DFT results

Compound; Space group; Case; Functional; Remark; Result; measured
In3AlP2Sb2; Cm; -; r2SCAN; -; avg. NN distance at the Al site (4 neighbors) 2.572 Å; -
V2Fe; P-3m1; -; PET-OMat-S (machine-learned potential); -; atomic volume 12.2 Å3/atom; -
CdGeN2; I-42d; (001) plane strained biaxially by +1.6%, remaining dimensions unchanged; HSE06; -; calculated minimum direct energy gap 1.836 eV; -
intermetallic Sc2Co2Al; Immm; -; HSE06; -; B0 126 GPa; -
La2Ge2Te; R-3m; -; HSEsol+SOC; -; atomic volume 27.1 Å3/atom; -
Cd2Zn6S5Se3; P3m1; -; RS-DDH; -; calculated minimum direct energy gap 2.043 eV; -
CuAgS4O10; P-1; -; rVV10; doubtful: the gap is so narrow that the bands may be crossed or inverted; calculated energy gap 0.05 eV; -
hafnium zirconium phosphide HfZr3P2; I4mm; at the lattice parameters of HfTi3P2; PBEsol; -; resistivity ρ at 300 K 19.3 μΩ-cm; -
cobalt nickel germanide Co2NiGe2; R3m; uniaxially strained by +1.6% along [11-20], zero transverse strain; r²SCAN+SOC; -; DOS within ~0.2 eV of EF 0.507 states/eV per atom; -
rock-salt YN; -; -1.5% uniaxial deformation along [001]; r2SCAN; -; atomic volume 14.5 Å3/atom; unstrained YN (Fm-3m): volume 14.65 Å³/atom (diffraction)
MoNbCSn; P-3m1; -; r2SCAN; -; "density ρ 8.674 g/cc; average nearest-neighbor distance 2.351 Å; lattice parameter along the a axis 3.217 Å; c-axis length 13.65 Å; avg. NN distance at the Mo site (3 neighbors) 2.144 Å"; -
intermetallic W2IrRu; P4/mmm; -; r2SCAN; -; atomic volume 14.9 Å3/atom; -
Cu6BSn2; Fm-3m; -; HSE06; doubtful; DOS within ~0.2 eV of EF 0.281 states/eV per atom; -
sodium lithium selenide NaLiSe; P4/nmm; -; HSE06; -; calculated minimum direct energy gap 3.463 eV; -
LiCdP; R-3m; -; PBEsol; doubtful; "direction-averaged optical dielectric constant 10.47; long-wavelength refractive index n∞ averaged over polarisation directions 3.235"; -
gallium aluminum nitride Ga2AlN3; P3m1; at 20 GPa; G0W0+BSE; -; refractive index n at 589 nm with electron-hole interaction 2.175; -
TiSnS2Te2; C2; -; PBEsol; -; B0 8 GPa; -
ZrSc2Pt3Pd3In3; Imm2; -; HSE06; -; atomic volume 17.6 Å3/atom; -
intermetallic Pd9CdIn2; P-3m1; -; r2SCAN; -; lowest optical phonon frequency at Γ (imaginary shown as negative) 69.12 1/cm; -
Mg2SCl2; R-3m; -; r²SCAN+D3(BJ); -; formation energy per atom -2.03 eV/atom; -
NiPd3In2; P-3m1; on the lattice of NiCu3In2; PBEsol; -; lowest optical phonon frequency at Γ (imaginary shown as negative) 95.28 1/cm; -
strontium bismuth oxide Sr3BiO; Pm-3m; -; r2SCAN; -; atomic volume 27.8 Å3/atom; -
scandium gallium nitride ScGaN2; R3m; at the lattice parameters of ScAlN2; PBEsol; -; static dielectric constant ε0 11.7; -
BaNiZnAl2; I4mm; -; HSE06; without LO-TO splitting; highest optical phonon frequency at Γ 272 1/cm; -